Computed values

BiNbO₄ (Cmc2₁) was studied in DFT-r2SCAN, where its calculated electronic band gap equals 2.7 eV. Experiment gives BiNbO4 (Pnna) a band gap of 3.08 eV (powder, diffuse reflectance).